Calculated properties

1. SnSiO<sub>4</sub> in P2<sub>1</sub>, #4, at 4.5 GPa: DFT (PBE) mean atomic volume 13.3 Å³ per atom
2. GeScSbTe4 in I-4m2: DFT (LDA) mean atomic volume 29.3 Å³ per atom
3. CrFeO<sub>3</sub> in R-3, #148, -1.2% uniaxial strain along [0001]: rigid-ion Morse (force field) mean atomic volume 9.6 Å³ per atom
4. CaTiGa<sub>4</sub> in P6/mmm, #191: PET-OMat-S (machine-learned potential) mean atomic volume 18.9 Å³ per atom
5. Pb5C3Ge2 in P3m1, at 0.5 GPa: DFT (LDA) mean atomic volume 21.3 Å³ per atom
6. Ga<sub>2</sub>AlN<sub>3</sub> in P-3m1, #164, at 8 GPa: DFT (r2SCAN) mean atomic volume 8.8 Å³ per atom
7. GaAlSe<sub>3</sub> in C2/m, #12: DFT (PBE) mean atomic volume 23.1 Å³ per atom
8. AuCu<sub>5</sub>Sn<sub>6</sub> in C2/m, #12, +1% uniaxial strain along [100]: DFT (PBEsol) mean atomic volume 19.1 Å³ per atom
9. YCoCu in Imma, #74: MACE-MPA-0 (machine-learned potential) mean atomic volume 15.9 Å³ per atom
10. Cs2AgSbCl6 in I4/mmm: PET-MAD-S 1.6+D3(BJ) (machine-learned potential) mean atomic volume 30.1 Å³ per atom [observed: Cs2AgSbCl6 (Fm-3m): volume 30.32 Å³/atom (213 K, diffraction)]
11. InCuO in Cmme, #67: DFT (PBE) mean atomic volume 18.7 Å³ per atom
12. L12 AuCu<sub>3</sub>: DFT (PBEsol) mean atomic volume 12.8 Å³ per atom [observed: volume 13.08 Å³/atom (diffraction)]
13. HfZr in P-6m2, at 6 GPa: DFT (PBE) mean atomic volume 21.7 Å³ per atom
14. Zr5Al2C3 in R-3m: DFT (r2SCAN) mean atomic volume 16.6 Å³ per atom
15. MgSiO3 in Cm: rigid-ion Morse (force field) (remark: doubtful: it relaxed to a cell whose proportions differ from the given one's by over 8%) mean atomic volume 10.1 Å³ per atom [observed: MgSiO3 (Pbca): volume 10.39 Å³/atom (diffraction)]
16. Na<sub>4</sub>HgSb<sub>2</sub> in R-3m, #166: DFT (r2SCAN) mean atomic volume 33.7 Å³ per atom